Simulation summary

r2SCAN run on MnCr2S4 (space group C2/m) finished: average volume per atom = 17.8 Å^3/atom; vs lab value: MnCr2S4 (Fd-3m): volume = 18.45 Å³/atom (diffraction)